Calculated properties

We ran r2SCAN0 on Ba2HgF6 (space group P-3m1) and found that its average volume per atom is 16.2 Å^3/atom.
When cubic K3Sb (space group Fm-3m) (temperature: 600, bands: hse06, doping: 21) is calculated with Boltzmann transport with scattering in proportion to the density of states (r2SCAN's bands fitted to HSE06's, with spin-orbit coupling), the thermopower at 600 K for hole doping of 10²¹ cm⁻³ in the DOS scattering model is 169 uV/K.
When YRu3Si2 (space group Cccm) is calculated with r2SCAN+rVV10, the density ρ is 7.90 g/cm^3, the energy relative to competing phases is 96 meV atom⁻¹, the cohesive energy is 6.39 eV per atom and the DOS at E_F is 0.73 per eV per atom.
We ran r2SCAN+rVV10 on AgSbS2 (space group R-3) and found that its average volume per atom is 22.7 Å^3/atom. As measured, AgSbS2 (C2/c) has a volume of 23.17 Å³/atom (diffraction).
We ran phonons at Γ and the response to a field (r2SCAN+rVV10) on ordered Mg0.25Cd0.75Sb (space group Pc) (temperature: 600, bands: hse06, carriers: holes, doping: 19) and found that its static dielectric constant used in AMSET is 25.5 and its effective polar phonon frequency in energy units is 12 meV.
We ran r2SCAN+rVV10 on SrCdSi (space group F-43m) and found that its net magnetization is 0.00 μ_B/atom.
We ran HSE06 with spin-orbit coupling on Hg2ZnTe2Se (space group Imm2) and found that its CBM spin splitting (HSE06) is 5 meV, its CBM k-linear spin-splitting strength (HSE06+SOC) is 1.06 eV Å, its Rashba contribution to the spin texture at the conduction band edge (HSE06) is 22 %, its uniaxial spin fraction at the CB edge (HSE06) is 92 %, its overall weight of one spin axis in the CB-edge spin texture with the HSE06 hybrid functional is 91 % and its valley splitting at the valence band maximum (HSE06) is 0.000 meV.
When a (0001)-oriented Mg2AgB3 surface (space group R-3m) is calculated with r2SCAN, the surface energy is 0.92 J m-2.